First-principles data

formula	space group	system	method	remark	conduction band minimum below the vacuum level [eV]	experiment
ordered In0.5Ga0.5Sb	Pmn21, #31	(100) facet, 4.5 Å film	r2SCAN	-	3.79	-
O4 Pb3 Sn1	Pmm2, #25	2D sheet, 2 layers	rev-vdW-DF2	doubtful	3.42	-
GaN	-	(10-10) film, about 8 Å thick, with Sc for the outermost Ga	PBEsol	-	2.20	-
Sb2 Se3	Pnma, #62	2D sheet, 1 layer	PBE+D3(BJ)	-	4.36	Sb2 Se3 (Pnma): electron affinity = 4.15 eV
As1 In1	-	(110)-cut slab, about 13 Å thick, with P for the outermost As	LDA	-	4.66	-
Si	-	(111) facet, 15.7 Å film, hydrogen-capped	revPBE	-	3.77	-
Bi1 Ca1 F1 S2	P4/nmm, #129	2D sheet, 2 layers	PBE+D3	doubtful: the k-points may have missed a band edge, or a crossing of bands	4.45	-
wurtzite ZnSe	P63mc, #186	(10-10) facet, 3.5 Å film	PBEsol+D3(BJ)	-	3.23	ZnSe (F-43m): electron affinity = 3.9 eV
In1 O4 Sc1 Zn1	R3m, #160	(11-20) facet, 8.6 Å film	PBE	-	3.66	-
Bi1 I6 Sb1	R3, #146	2D sheet, 3 layers	PBE+D3(BJ)	-	3.93	-
Nb2 O5	Pmmn, #59	(010) facet, 6.4 Å film	PW91	-	4.21	Nb2 O5 (phase not stated): electron affinity = 4.33 eV
Al3 As4 Ga2 Sb1	R3m, #160	(11-20) facet, 8.2 Å film	PBE+D3	-	3.99	-
Cd2 S4 Te1 Zn3	R3m, #160	(11-20) facet, 6.1 Å film	PBE	-	3.85	-
C	-	substitutional P in a sheet, 1 in 32	WC	-	4.28	-
Bi1 Sb1 Se3	R3m, #160	2D sheet, 1 layer	rev-vdW-DF2	-	5.17	-
O2 Zr1	-	(100)-cut slab, about 7 Å thick, with S for the outermost O	HSE06@PBE	-	4.59	-
B1 N1	P-6m2, #187	2D sheet, 4 layers	LDA	doubtful	2.15	B1 N1 (cubic, F-43m): electron affinity = -0.3 eV
ordered Mg0.75Zn0.25O	C2/m, #12	(010) facet, 4.5 Å film	PBEsol	-	3.62	-
ordered Sn0.5Ge0.5O2	I41md, #109	(110) facet, 9.4 Å film	LDA	-	6.86	-
Bi1 S2	C2/m, #12	(001) facet, 22.0 Å film	PBE	-	3.88	-
β-GaSe	-	2D sheet, 2 layers	PBEsol+D3(BJ)	-	3.80	GaSe (phase not stated): electron affinity = 3.35 eV
Al1 O3 Sc1	C2/m, #12	(100) facet, 10.6 Å film	PBE	-	4.48	-
4H-SnS2	P63mc, #186	2D sheet, 2 layers	HSE06@PBE	-	5.03	SnS2 (P-3m1): electron affinity = 4.16 eV (single crystal, 300 K, slight surface contamination, possible band bending, XPS and IPES)
Se2 Zr1	Pca21, #29	(100) facet, 6.7 Å film	PBE	-	3.34	Se2 Zr1 (P-3m1): electron affinity = 5.02 eV ((001) face, photoemission threshold minus known band gap)
zircon-type ZrSiO4	-	(100) facet, 9.9 Å film	PBE	-	3.22	-
alpha-MgCl2	R-3m, #166	2D sheet, 3 layers	LDA	-	2.75	-
neighborite (NaMgF3)	-	(001) facet, 8.0 Å film	r²SCAN+rVV10	-	1.71	-
S4 Sn1 Ti1	Imma, #74	(110) facet, 5.0 Å film	PBE	-	5.19	-
O2 Sn1	Pbca, #61	(010) facet, 14.5 Å film	r2SCAN	-	6.50	O2 Sn1 (P42/mnm): electron affinity = 4.45 eV
Mo2 O8 Zr1	P-3m1, #164	2D sheet, 2 layers	r²SCAN+D3(BJ)	-	5.57	-
ordered PbS0.5Se0.5	P4/nmm, #129	(100) facet, 6.4 Å film	PBEsol	-	3.99	-
AuBr	-	sheet	WC	-	3.33	-